compound & space group & system & lab value & functional & result \\
\hline
Ca$_{2}$ZrPbO$_{6}$ & P2$_{1}$/c & - & - & PBEsol & onset of strong absorption (10 per μm) 3.083 eV; reflectance at 589 nm 17.16 %; refractive index at 589 nm 2.414; extinction coefficient at 589 nm 0.000; refractive index at 193 nm 2.166; extinction coefficient at 193 nm 1.132 \\
IrCr$_{2}$BiO$_{8}$ & Cmmm & - & - & MACE-MPA-0 (machine-learned potential) & shear modulus (Hill average) 88.00 GPa; Young's modulus (Hill average) 227.8 GPa; Poisson's ratio (Hill average) 0.294; longitudinal speed of sound in a polycrystal 6.327 km/s; transverse speed of sound in a polycrystal 3.416 km/s; elastic Debye temperature 501.2 K \\
Na$_{3}$CrCl$_{6}$ & P$\bar{3}$1c & - & - & r2SCAN & lattice constant a 6.798 Å; lattice constant c 12.04 Å; density 2.299 g/cm³; mean distance to the nearest neighbour 2.486 Å \\
Sr$_{2}$CoO$_{2}$ClI & I4mm & - & - & r2SCAN & net moment 0.40 μB/atom \\
Fe$_{2}$Mn$_{3}$Pt$_{2}$Ni & Pmm2 & (001) plane strained biaxially by +3% & - & SCAN+rVV10 & net moment 1.98 μB/atom \\
Cu3Al3SiSe8 & P-4 & - & - & PBEsol & mean electron mass 0.17 m_e \\
cubic SrZrO3 & Pm-3m & - & SrZrO3 (Pnma): volume = 13.79 Å³/atom (diffraction) & MACE-MPA-0 (machine-learned potential) & volume 14.8 Å³/atom \\
Lu$_{6}$Al$_{2}$O & Fm$\bar{3}$m & - & - & PBEsol & density of states within about 0.2 eV of the Fermi level 0.778 states/eV per atom \\